crystal	symmetry	method	result	experiment
orthorhombic Ir$_{2}$Mg$_{8}$Pd	Immm	r²SCAN	lightness (L*) 82; CIELAB a* -1; CIELAB b* 7; CIELAB chroma 7	-
tetragonal CuInO$_{3}$SSr$_{2}$	P4/nmm	HSE	calculated smallest valence-to-conduction band separation at the same k-point 2.01 eV; calculated band gap in the presence of spin-orbit coupling 1.99 eV	band gap = 2.29 eV (powder, diffuse reflectance)
orthorhombic AlIn$_{2}$Ir$_{2}$NiTi$_{3}$	Amm2	r²SCAN	unscreened Drude plasma frequency ħω_p 1.35 eV; minimum unscreened plasma energy over polarizations 0.79 eV; energy of the lowest plasmon mode 13.90 eV; solar absorptance at zero transmittance 42 %; luminous transmittance T$_{lum}$ for a 10 nm thin film 19 %; width of the hyperbolic region 0.00 eV	-
monoclinic F$_{2}$FeNbNiO$_{4}$	Pm	r²SCAN+U	nickel 3d occupation number per atom 8.1; Ni 3d-band center vs. VBM (occupied states) -2.37 eV; iron 3d occupation number per atom 5.6; Fe 3d-band center vs. VBM (occupied states) -5.77 eV; niobium 4d occupation number per atom 2.5; Nb 4d-band center vs. VBM (occupied states) -4.03 eV	-
monoclinic PdSTe	C2/m	r²SCAN	Fermi-level DOS projected onto Pd 4d orbitals (per eV per Pd atom) 0.29; Fermi-level DOS projected onto Te 5s orbitals (per eV per Te atom) 0.022; Fermi-level DOS projected onto Te 5p orbitals (per eV per Te atom) 0.46; Fermi-level DOS projected onto S 3p orbitals (per eV per S atom) 0.13	-
monoclinic AlCu$_{6}$Sr$_{2}$Zn	C2/m	r²SCAN	lightness (L*) 84; CIELAB a* 2; CIELAB b* 5; CIELAB chroma 6	-
La2BiSb4	P-4m2	r²SCAN+rVV10	lightness (L*) 72; CIELAB a* 4; CIELAB b* -5; CIELAB chroma 6	-
rhombohedral Ni$_{3}$PtSe$_{8}$	R$\bar{3}$m	r²SCAN+rVV10	reflectivity at 450 nm 49 %; reflectivity at 550 nm 49 %; reflectivity at 633 nm 51 %; reflectivity at 650 nm 50 %	-
orthorhombic Ag$_{3}$F$_{8}$Pt	C222	r²SCAN	unscreened plasma frequency 0.79 eV; root mean square (RMS) electron velocity on the Fermi surface 0.85 ×10⁵ m/s; resistivity–mean free path product (ρλ) 85.0 ×10⁻¹⁶ Ω m²; lowest plasma frequency ω$_{p}$ 0.21 eV; largest principal plasma frequency 1.06 eV; resistivity–mean free path product along the best axis 45.8 ×10⁻¹⁶ Ω m²	-
TaTeSe	P3m1	r²SCAN+rVV10	ΔE$_{f}$ -0.63 eV per atom	-
cubic F$_{6}$InSn	Fm$\bar{3}$m	r²SCAN	g(E$_{F}$) 0.17 per eV per atom	-
Sc2PdZn3	Fmmm	r²SCAN	average partial charge on scandium by Bader partitioning 1.54 e; average partial charge on palladium by Bader partitioning -1.36 e; average partial charge on zinc by Bader partitioning -0.58 e	-
trigonal F$_{6}$SrV$_{2}$	P$\bar{3}$1m	HSE	calculated E$_{gap}$ 3.62 eV	-
orthorhombic Ir$_{2}$PdV	Ama2	r²SCAN	calculated band gap in the presence of spin-orbit coupling 0.00 eV	-
Y3UN4	I4/mmm	r²SCAN	volume 14.7 A^3/atom	-
GdAl	Pbcm	r²SCAN	mean Bader basin volume V$_{Bader}$ of Gd 21.6 Å³; mean Bader basin volume V$_{Bader}$ of Al 26.8 Å³	-
triclinic Li$_{2}$Mo$_{4}$O$_{13}$	P$\bar{1}$	r²SCAN	conduction-band effective mass 5.60 m₀	-
monoclinic Ca$_{5}$CdSe$_{6}$	C2/m	r²SCAN+rVV10	mean Bader basin volume V$_{Bader}$ of Ca 13.7 Å³; mean Bader basin volume V$_{Bader}$ of Cd 18.4 Å³; mean Bader basin volume V$_{Bader}$ of Se 36.1 Å³	-
trigonal AsBaO$_{6}$Pd	P312	r²SCAN	barium 5p occupation number per atom 5.9; occupied Ba 5p band centre relative to E$_{F}$ -10.43 eV; palladium 4d occupation number per atom 7.7; occupied Pd 4d band centre relative to E$_{F}$ -4.04 eV; arsenic 4s occupation number per atom 0.6; occupied As 4s band centre relative to E$_{F}$ -8.91 eV	-
CdBrCl	R3m	HSE	calculated E$_{gap}$ 4.20 eV	-
trigonal NScZr	P3m1	r²SCAN	g(E$_{F}$) 0.53 per eV per atom	-
stenonite (Sr$_{2}$Al(CO$_{3}$)F$_{5}$)	-	r²SCAN + spin-orbit coupling	valence-band spin splitting 0.00 meV; VB spin-splitting coefficient α 0.00 eV Å; conduction band spin-splitting energy 0.00 meV; k-linear conduction-band spin-splitting coefficient 0.00 eV Å	-
tetragonal AgGa$_{5}$S$_{4}$Se$_{4}$	P$\bar{4}$2m	r²SCAN shifted to the HSE06 gap	calculated excess of the optical onset over the energy gap 0.44 eV; direct absorption onset at α = 10 μm⁻¹ 3.60 eV; direct optical absorption coefficient α at λ = 589 nm 2.0 per μm; ideal solar cell efficiency for a 0.5 μm thick absorber with direct absorption only 17.0 %	-
FeCr2O4	I41/amd	r²SCAN+U	oxygen electric field gradient (V$_{zz}$) -0.67 ×10²¹ V/m²; asymmetry parameter of the electric field gradient at O 0.93; absolute value of the nuclear quadrupole coupling constant of oxygen 0.415 MHz; highest ν$_{NQR}$(O) 0.111 MHz	-